First-principles data

BiSc6Te5 in C2/m | r2SCAN+rVV10 | mean imaginary part of the interband dielectric function from 800 to 2500 nm: 5.9
monoclinic Pb2IrF8 in No. 12 | r²SCAN | electron effective mass along a direction 25° from [001]: 17 mₑ | electron effective mass at 17° from [101]: 24 mₑ | electron effective mass along the b axis: 30 mₑ
MnCoGa2 in P4/mmm | r²SCAN | net spin moment: 0.65 μB per atom [lab value: MnCoGa2 (Fm-3m): saturation moment per atom 0.335 μB (5 K, magnetometry)]
Ba8SrMg2 in C2/m | r²SCAN | ρ × λ (worst axis): 68.2 ×10⁻¹⁶ Ω m² | spin polarization of the current: 3 %